Calculated properties

With DFT-PBEsol, we obtain for a MgLa3Zn4(10-10) slab (No. 166) (4.4 Å film) (remark: doubtful) a D(E) averaged from about 0.2 eV below to about 0.2 eV above EF of 1.098 states/eV per atom.
Calculations on a ZrCd3(1 1 1) slab (No. 221) (7.5 Å film) with DFT-PBEsol yield a vacuum work function of 3.8 eV.
Calculations on Mn2Ni12AlCd (No. 139) with DFT-PBEsol yield a magnetic moment of 0.6 μ_B/atom.
With DFT-HSE06, we obtain for the (100) surface of Rb2PBr5 (I4mm) (15.4 Å film) a computed direct band gap of 3.359 eV.
With DFT-r2SCAN, we obtain for the (010) surface of FePd5 (Cmmm) (22.9 Å film) a vacuum work function of 4.8 eV.
Calculations on a (010) film of AgCo2NiF8 (about 10 Å thick (on the ordered crystal's own axes), with Br for the outermost F) with DFT-r2SCAN yield a computed bandgap of 0.0 eV.
Calculations on a neutral Te-on-S antisite in CdZn2STe2 (P3m1) (24-atom cell, from the pure elements) with DFT-HSE06 (remark: doubtful: it includes the strain energy of another functional's geometry) yield a defect formation energy of 0.7 eV.
Calculations on Ba2Ca2Ag4TeS3F4 (No. 107) with SevenNet-l3i5 (machine-learned potential) yield a ΔEf of -2.0 eV atom⁻¹.
With DFT-r2SCAN, we obtain for BaLa3 (No. 166) a computed bandgap of 0.0 eV.
Calculations on Al2InSi3C3N3 (No. 157) with DFT-HSE06 yield a computed bandgap of 4.1 eV.
Calculations on MgZnSi2P4 (No. 82) with SCAN+rVV10 yield a volume per atom of 20 Å³ per atom.
With DFT-PBEsol, we obtain for a CsGaBr4(1 0 0) slab (No. 62) (12.2 Å film) a computed direct band gap of 3.389 eV.
With DFT-HSE06, we obtain for BeNa2SnSe4 (No. 121) a computed bandgap of 1.3 eV.
Calculations on a neutral Ta-on-Si antisite (Ta_Si) in Ta3Si2 (No. 127) (30-atom cell) with DFT-HSE06 yield a D(E) averaged from about 0.4 eV below to about 0.4 eV above EF of 0.398 states/eV per atom.
With HSE12, we obtain for substitutional Mn on the Pt site (Mn_Pt) in PtGe2 (No. 58) (1 in 8) a D(E) averaged from about 0.4 eV below to about 0.4 eV above EF of 0.242 states/eV per atom, a spin polarization P close to the Fermi level of -3.37 %, a net spin magnetic moment per cell of 3.362 Bohr magnetons and a highest spin moment of any atom of 3.697 Bohr magnetons.
With r²SCAN+SOC, we obtain for a CaIrGa3(1 0 0) slab (No. 107) (4.2 Å film) a D(E) averaged from about 0.2 eV below to about 0.2 eV above EF of 0.596 states/eV per atom.
With SevenNet-0 (machine-learned potential), we obtain for a MoPd8(1 0 0) slab (No. 139) (8.2 Å film) a surface formation energy of 1.5 J/m².
Calculations on InGa7AsP7 (No. 6) (middle pair) with SCAN0 yield a computed widest gap in the density of states around EF of 2.767 eV and a computed gap between the highest occupied and lowest unoccupied levels of 2.767 eV.
Calculations on the (11-20) surface of Ru3Pt2Ni (P3m1) (5.4 Å film) with HISS yield a computed bandgap of 0.0 eV.
Calculations on substitutional Lu on the Ca site (Lu_Ca) in a sheet of CaFAt (1 in 8) with DFT-HSE06 (remark: doubtful) yield an electron affinity (EA) of 2.3 eV.
With DFT-HSE06, we obtain for the (100) surface of Mg2HgZn2Se5 (I-4m2) (6.2 Å film) an electron affinity (EA) of 3.7 eV.
Calculations on a neutral In vacancy defect (Vac_In) in MgSc2InN (No. 123) (30-atom cell, from the pure elements) with WC (remark: doubtful: it includes the strain energy of another functional's geometry) yield a defect formation energy of 3.4 eV.
Calculations on Zr4N3O (Cmmm) with DFT-r2SCAN yield a D(E) averaged from about 0.4 eV below to about 0.4 eV above EF of 0.332 states/eV per atom, a GH of 128.4 GPa, a Young's modulus (Voigt–Reuss–Hill average) of 326.6 GPa, a Poisson's ratio (Hill) of 0.272, a vL (polycrystal) of 7.517 km s⁻¹ and a transverse elastic wave velocity in the polycrystal of 4.207 km s⁻¹.
Measurements on La2MoO6 (I41/acd) find an optical gap of 3.65 eV (at an unstated temperature, by reflection spectroscopy, on a powder). Calculations on substitutional Se on the O site (Se_O) (4-fold site) in La2MoO6 (No. 142) (1 in 24) with DFT (LDA) yield a computed widest gap in the density of states around EF of 1.615 eV and a computed gap between the highest occupied and lowest unoccupied levels of 1.615 eV.
With DFT-r2SCAN, we obtain for Ca2GaSi (No. 38) a ΔEf of -0.6 eV atom⁻¹.
Calculations on a thin film exposing the (0001) face of YbAl2Ge2 (about 14 Å thick, with Ga for the outermost Al) with DFT-r2SCAN (remark: doubtful: the gap is so narrow that the bands may be crossed or inverted; 4f levels left out) yield a computed direct band gap of 0.446 eV.
Calculations on a MgTiAuAg(1 1 0) slab (No. 216) (6.8 Å film) with r²SCAN+rVV10 yield a vacuum work function of 4.1 eV.
Calculations on Mg2PbCu2In2 (C2/m) with DFT-r2SCAN yield a D(E) averaged from about 0.4 eV below to about 0.4 eV above EF of 0.342 states/eV per atom.
Calculations on substitutional Ni on the Sc site (Ni_Sc) in wolframite-type ScNbO4 (1 in 4) with DFT-r2SCAN yield a net spin magnetic moment per cell of 3 Bohr magnetons and a highest spin moment of any atom of 1.995 Bohr magnetons.
Calculations on ZnMoF6 (No. 148) with DFT-r2SCAN yield a volume per atom of 13 Å³ per atom.
With SevenNet-0 (machine-learned potential), we obtain for Mn2FeNiGe2 (No. 38) a mixing energy relative to MnFeGe and MnNiGe in the P63/mmc structure of -16.23 meV per atom.
Calculations on the (001) surface of YWN3 (Cmcm) (12.0 Å film) with TM yield an electron affinity (EA) of 4.7 eV.